Q: What does r²SCAN+D3(BJ) give for Hf3S4SeTe (P3m1) (+1.6% biaxial strain in the (0001) plane)?
A: The lattice constant a is 3.741 Å, the c lattice constant is 18.17 Å, the ρ is 6.561 g cm⁻³, the avg. NN distance rNN is 2.612 Å, the shortest bond length from Te to its first coordination sphere is 2.862 Å and the distance from Te to its farthest first-shell neighbor is 2.862 Å.

Task: estimate the PBE+U result for Eu3Fe4Ge4 (Immm).
Answer: lattice constant a 4.499 Å, unit cell dimension b 6.683 Å and c lattice constant 14.16 Å

Task: estimate the DFT (PBEsol) result for Fe4IrPdGe2 (P-4m2).
Answer: lattice constant a 3.892 Å, c lattice constant 6.647 Å, ρ 11.01 g cm⁻³ and avg. NN distance rNN 2.545 Å

Task: estimate the DFT (r2SCAN) result for HfNbO₄ (P4̄2₁m).
Answer: lattice constant a 4.810 Å, c lattice constant 6.305 Å, ρ 7.638 g cm⁻³ and avg. NN distance rNN 2.042 Å

Q: What does DFT (r2SCAN) give for Ag₆Si₂O₇ (silver disilicate) (C2/m)?
A: The lattice constant a is 12.83 Å, the unit cell dimension b is 9.780 Å, the c lattice constant is 10.60 Å, the ρ is 6.351 g cm⁻³, the avg. NN distance rNN is 1.860 Å and the ∠(a, c) of the conventional cell is 105.8 deg.
As measured, Ag6Si2O7 (monoclinic, P2/c) has a density of 6.58 g/cm³ (single crystal).

Task: estimate the DFT (PBEsol) result for Co4NiCu5 (P3m1).
Answer: lattice constant a 2.472 Å, c lattice constant 20.52 Å, ρ 9.358 g cm⁻³ and avg. NN distance rNN 2.445 Å

Task: estimate the DFT (r2SCAN) result for Na₆CdSn₂ (C2/m) (-3% (100) biaxial strain).
Answer: lattice constant a 10.41 Å, unit cell dimension b 5.292 Å, c lattice constant 9.074 Å, ρ 3.257 g cm⁻³, avg. NN distance rNN 3.002 Å and shortest bond length from Na to its first coordination sphere 3.101 Å

Task: estimate the r²SCAN+D3(BJ) result for C₆H₂B₂Cl₂Se₄ (P1̄).
Answer: lattice constant a 4.107 Å, unit cell dimension b 7.288 Å, c lattice constant 10.41 Å, ρ 2.620 g cm⁻³, avg. NN distance rNN 1.528 Å and shortest bond length from Se to its first coordination sphere 1.895 Å

Task: estimate the DFT (r2SCAN) result for ordered Sn₀.₁₂₅Ge₀.₅₆₂₅Si₀.₃₁₂₅ (R3m).
Answer: lattice constant a 4.033 Å, c lattice constant 79.35 Å, ρ 4.597 g cm⁻³ and avg. NN distance rNN 2.440 Å

Task: estimate the DFT (r2SCAN) result for CsCl-type CoSi (Pm-3m).
Answer: lattice constant a 2.762 Å, ρ 6.856 g cm⁻³, avg. NN distance rNN 2.392 Å, shortest bond length from Co to its first coordination sphere 2.392 Å and distance from Co to its farthest first-shell neighbor 2.392 Å
Experiment gives CoSi (FeSi type, P213) a density of 6.506 g/cm³.

Task: estimate the DFT (r2SCAN) result for LaLuAsBi (R3m) (-1.5% biaxial strain in the (0001) plane).
Answer: lattice constant a 4.293 Å, c lattice constant 21.83 Å, ρ 8.548 g cm⁻³, avg. NN distance rNN 2.993 Å, shortest bond length from Bi to its first coordination sphere 3.081 Å and distance from Bi to its farthest first-shell neighbor 3.259 Å

Task: estimate the DFT (r2SCAN) result for In₄GaAs₃Sb₂ (Imm2) (+1.5% (010) biaxial strain).
Answer: lattice constant a 4.033 Å, unit cell dimension b 5.795 Å, c lattice constant 21.29 Å, ρ 6.656 g cm⁻³, avg. NN distance rNN 2.813 Å and shortest bond length from As to its first coordination sphere 2.664 Å

Task: estimate the DFT (r2SCAN) result for Ni₆Cu₅Al (Immm) (under uniaxial strain of -1% in the [010] direction).
Answer: lattice constant a 3.605 Å, unit cell dimension b 6.797 Å, c lattice constant 10.78 Å, ρ 8.763 g cm⁻³, avg. NN distance rNN 2.463 Å and shortest bond length from Ni to its first coordination sphere 2.455 Å

Task: estimate the DFT (PBEsol) result for wurtzite magnesium selenide (under uniaxial strain of -1.5% in the [11̄00] direction).
Answer: lattice constant a 4.180 Å, c lattice constant 6.809 Å, ρ 3.294 g cm⁻³, avg. NN distance rNN 2.561 Å, shortest bond length from Se to its first coordination sphere 2.561 Å and distance from Se to its farthest first-shell neighbor 2.574 Å
Experimentally, unstrained MgSe (hexagonal, P63mc) has a = 4.145, c = 6.723 Å. Experimentally, unstrained MgSe (rock salt, Fm-3m) has a density of 4.21 g/cm³.

Task: estimate the DFT (r2SCAN) result for Au3Ag4 (Immm) (+2.25% uniaxial strain along [100]).
Answer: lattice constant a 2.969 Å, unit cell dimension b 4.062 Å, c lattice constant 20.30 Å, ρ 13.87 g cm⁻³, avg. NN distance rNN 2.894 Å and shortest bond length from Ag to its first coordination sphere 2.889 Å

Task: estimate the DFT (PBEsol) result for Co5NiCu (I4mm).
Answer: lattice constant a 2.448 Å, c lattice constant 24.61 Å, ρ 9.388 g cm⁻³ and avg. NN distance rNN 2.434 Å

Task: estimate the DFT (r2SCAN) result for Nb₄W₂Si₃Ge (Amm2).
Answer: lattice constant a 3.542 Å, unit cell dimension b 9.355 Å, c lattice constant 9.352 Å, ρ 9.603 g cm⁻³ and avg. NN distance rNN 2.522 Å

Task: estimate the hybrid DFT (HSE06) result for ZrSeTe (I2₁2₁2₁).
Answer: lattice constant a 6.331 Å, unit cell dimension b 6.471 Å, c lattice constant 11.36 Å, ρ 4.251 g cm⁻³, avg. NN distance rNN 2.603 Å and shortest bond length from Se to its first coordination sphere 2.529 Å

Q: What does DFT (r2SCAN) give for CrMoAs₂ (Pmc2₁) (pressurized to 12 GPa)?
A: The lattice constant a is 3.220 Å, the unit cell dimension b is 6.150 Å, the c lattice constant is 5.737 Å, the ρ is 8.706 g cm⁻³, the avg. NN distance rNN is 2.415 Å and the shortest bond length from Cr to its first coordination sphere is 2.374 Å.

Q: What does DFT (r2SCAN) give for TiCr₂NbO₈ (C222) (pressurized to 4.5 GPa)?
A: The lattice constant a is 5.356 Å, the unit cell dimension b is 9.375 Å, the c lattice constant is 5.347 Å, the ρ is 4.610 g cm⁻³, the avg. NN distance rNN is 1.916 Å and the shortest bond length from O to its first coordination sphere is 1.888 Å.

Task: estimate the DFT (r2SCAN) result for HfSn₃S₇Se (R3m).
Answer: lattice constant a 7.457 Å, c lattice constant 17.97 Å, ρ 4.824 g cm⁻³ and avg. NN distance rNN 2.579 Å

Task: estimate the DFT (r2SCAN) result for SnPbSi₄CGe₅ (R3) (+2.4% (0001) biaxial strain).
Answer: lattice constant a 6.899 Å, c lattice constant 19.44 Å, ρ 5.056 g cm⁻³, avg. NN distance rNN 2.290 Å, shortest bond length from Sn to its first coordination sphere 2.356 Å and distance from Sn to its farthest first-shell neighbor 2.605 Å

Q: What does r²SCAN+D3(BJ) give for C₁₆H₁₂N₂O₈PtS₄ (P1̄)?
A: The lattice constant a is 7.668 Å, the unit cell dimension b is 8.079 Å, the c lattice constant is 8.803 Å, the ρ is 2.372 g cm⁻³, the avg. NN distance rNN is 1.215 Å and the shortest bond length from Pt to its first coordination sphere is 2.297 Å.
In the lab, C16H12N2O8PtS4 (P-1) shows a = 7.701, b = 8.451, c = 8.682 Å (173 K, X-ray diffraction, on the paper's own axes).

Task: estimate the DFT (r2SCAN) result for Ge4Si5C3 (P3m1) (+0.8% biaxial strain in the (0001) plane).
Answer: lattice constant a 3.562 Å, c lattice constant 17.58 Å, ρ 4.014 g cm⁻³, avg. NN distance rNN 2.077 Å, shortest bond length from C to its first coordination sphere 1.888 Å and distance from C to its farthest first-shell neighbor 2.151 Å

Q: What does rev-vdW-DF2 give for Mo2VTe6 (C2/m)?
A: The lattice constant a is 17.47 Å, the unit cell dimension b is 3.452 Å, the c lattice constant is 8.106 Å, the ρ is 7.203 g cm⁻³, the avg. NN distance rNN is 2.709 Å and the ∠(a, c) of the conventional cell is 108.0 deg.

Q: What does r²SCAN+D3(BJ) give for HfSnS₃Se (Cm)?
A: The lattice constant a is 13.63 Å, the unit cell dimension b is 3.667 Å, the c lattice constant is 6.410 Å, the ρ is 5.518 g cm⁻³, the avg. NN distance rNN is 2.557 Å and the ∠(a, c) of the conventional cell is 117.4 deg.

Task: estimate the DFT (r2SCAN) result for NiPtBi₃ (P2₁/m).
Answer: lattice constant a 7.580 Å, unit cell dimension b 4.084 Å, c lattice constant 7.637 Å, ρ 12.44 g cm⁻³, avg. NN distance rNN 2.739 Å and ∠(a, c) of the conventional cell 96.05 deg

Q: What does DFT (r2SCAN) give for Cd2Zn3Ga3 (R32) (+1% biaxial strain in the (0001) plane)?
A: The lattice constant a is 7.300 Å, the c lattice constant is 9.292 Å, the ρ is 7.320 g cm⁻³, the avg. NN distance rNN is 2.688 Å, the shortest bond length from Ga to its first coordination sphere is 2.617 Å and the distance from Ga to its farthest first-shell neighbor is 3.291 Å.

Task: estimate the DFT (r2SCAN) result for Pd₄AuCuSn₂ (Pmmm) (-1.5% (001) biaxial strain).
Answer: lattice constant a 3.887 Å, unit cell dimension b 3.942 Å, c lattice constant 8.365 Å, ρ 11.96 g cm⁻³, avg. NN distance rNN 2.769 Å and shortest bond length from Sn to its first coordination sphere 2.765 Å

Q: What does hybrid DFT (HSE06) give for BaVF₆ (R3̄m)?
A: The lattice constant a is 7.432 Å, the c lattice constant is 7.181 Å, the ρ is 4.384 g cm⁻³ and the avg. NN distance rNN is 1.962 Å.

Task: estimate the DFT (r2SCAN) result for a 2D sheet of ordered In₀.₇₅Ga₀.₂₅Te (uniaxial strain εxx = -0.75%, x ∥ shortest lattice vector).
Answer: lattice constant a 4.238 Å, unit cell dimension b 7.419 Å, avg. NN distance rNN 2.734 Å, out-of-plane distance between the outermost atoms 5.543 Å, shortest bond length from Ga to its first coordination sphere 2.636 Å and distance from Ga to its farthest first-shell neighbor 2.715 Å

Task: estimate the r²SCAN+D3(BJ) result for C₄H₄N₈ (P2₁/c) (pressurized to 6 GPa).
Answer: lattice constant a 7.161 Å, unit cell dimension b 4.920 Å, c lattice constant 8.673 Å, ρ 2.066 g cm⁻³, avg. NN distance rNN 1.182 Å and shortest bond length from N to its first coordination sphere 1.247 Å
Measurements on C4H4N8 (P21/c) find a = 7.488, b = 5.266 Å (single crystal, 93 K, single-crystal X-ray diffraction, on the paper's own axes).